At the DFT-r2SCAN level, RbMgInTe2 in Cmme, No. 67 shows a calculated band-gap energy of 0.00 eV. At the DFT-PBEsol level, CsScZnF6 in P312, No. 149 shows a calculated band-gap energy of 5.53 eV. Experimentally, unstrained CdTe (zincblende, F-43m) has an electron mass of 0.096 m_e (298 K). At the DFT-PBEsol level, wurtzite cadmium(II) telluride (under +3% shear between [0001] and [11-20]) shows an average electron effective mass of 0.06 m_e. At the DFT-HSE06 level, Eu3TiPt4 in P4/mmm, No. 123 shows a cell volume per atom of 21.3 Å³ per atom. According to DFT-HSE06, Cs2ScAlC4O12 in P-1, No. 2 has a cell volume per atom of 14.1 Å³ per atom. At the PET-OMAD-S (machine-learned potential) level, ordered Ga0.625Al0.375P in Amm2, No. 38 shows a Debye temperature from elastic wave velocities of 431.7 K. At the DFT-HSE06 level, Ba4Pd in Pm-3m, No. 221 (constrained to the Ba4Ni lattice) shows a calculated band-gap energy of 0.00 eV. According to HISS, Sc2Cu9Ga in P4/mmm, No. 123 has a cell volume per atom of 14.0 Å³ per atom. At the AM05 level, W9Cu in Cmmm, No. 65 shows a density of states N(E) averaged over approximately E_F ± 0.2 eV of 0.482 states/eV per atom. According to DFT-HSE06, LaRu2FeO6 in R3, No. 146 (remark: doubtful) has a calculated band-gap energy of 0.00 eV. According to DFT-r2SCAN, NiCu6Al7 in P2/m has a cell volume per atom of 12.7 Å³ per atom. At the PBEsol+DMFT level, Ni4Pt4Cu in I4/mmm (+3% biaxial strain in the (110) plane, other dimensions held) shows a highest long-lived on-site d-electron moment in the paramagnetic (PM) phase of 0.445 μB, a largest instantaneous d-shell moment m_inst of 1.057 μB and a ratio of the quasiparticle effective mass to the band mass of 1.954. At the DFT-PBEsol level, bismuth orthotantalate (BiTaO4) in P-4m2, No. 115 shows a hole effective mass (harmonic mean over directions) of 0.857 m_e. According to DFT-PBEsol, NiFeSb2O8 in Cmmm, No. 65 has a magnetic moment per atom of 0.30 Bohr magnetons per atom. According to DFT-r2SCAN, IrSbTe in P213, No. 198 ((111) biaxial strain, ε = -1%) has an average electron effective mass of 0.85 m_e. At the DFT (LDA) level, Co6Ga5Ge in Cmmm (no spin) (remark: doubtful: it includes the strain energy of another functional's geometry) shows an E − E(FM start) of 1.35 meV per Co atom. At the DFT-r2SCAN level, HfNbCoSi2 in C2/m, No. 12 ((010) biaxial strain, ε = +1.5%) shows a cell volume per atom of 14.9 Å³ per atom. In the lab, In0.6Al0.4P (alloy, P63mc) shows a band gap of 2.23 eV (nanostructure, 300 K, photoluminescence). At the DD-r2SCANH level, ordered In0.6Al0.4P in R3m, No. 160 shows a calculated band-gap energy of 2.06 eV. At the PET-OMat-S (machine-learned potential) level, Li3CdSc8Ni4 in I4/mmm, No. 139 shows a cell volume per atom of 18.8 Å³ per atom. At the PET-OMat-S (machine-learned potential) level, YHf4Mn5 in P4/mmm, No. 123 shows a lowest optical-branch frequency at the BZ center (negative for an imaginary mode) of 38.53 1/cm. According to mBJ, Li5HF4 in R-3m, No. 166 ((0001) biaxial strain, ε = +4.5%) has an average electron effective mass of 0.92 m_e. At the SevenNet-l3i5 (machine-learned potential) level, VCr7 in I4/mmm, No. 139 shows an isotropic shear modulus μ (Hill approximation) of 79.54 GPa, an aggregate Young's modulus Y (VRH) of 215.4 GPa, an elastic constant C11 of 363.2 GPa, an elastic constant C12 of 159.5 GPa, an elastic constant C13 of 209.5 GPa and an elastic constant C33 of 333.9 GPa. According to HSE12s, rock-salt HgO in Fm-3m (at 12 GPa) has a density of states N(E) averaged over approximately E_F ± 0.2 eV of 0.201 states/eV per atom and a Fermi-surface average of v_F of 3.664 10⁵ m/s. In the lab, unstrained FeSi2 (β, Cmce) shows a band gap of 0.85 eV (direct). According to DFT-HSE06, CaF2-type iron disilicide (under +4.5% shear between [110] and [001]) has a calculated band-gap energy of 0.00 eV.